Computed values

Crystal & Space group & Case & experiment & Theory & Result \\
\hline
luzonite Al$_{0.25}$Ga$_{0.75}$As & - & - & - & DFT-PBE & mass per unit volume 4.693 g/cm3; ⟨d$_{NN}$⟩ 2.484 Å; a-axis length 5.745 Å; ⟨d⟩ from the As site to its 4 NNs 2.488 Å \\
Pt$_{6}$GeSi$_{2}$ & P31m & - & - & DFT-PBEsol & ΔE$_{f}$ -0.56 eV/atom \\
GeTiO$_{4}$ & Pmn2$_{1}$ & keeping the GeSiO$_{4}$ lattice & - & DFT-PBEsol & calculated band gap E$_{g}$ 2.28 eV \\
B2 FeCo & - & - & volume 11.66 Å³/atom (diffraction) & EAM (force field) & mean atomic volume 11.4 Å^3/atom \\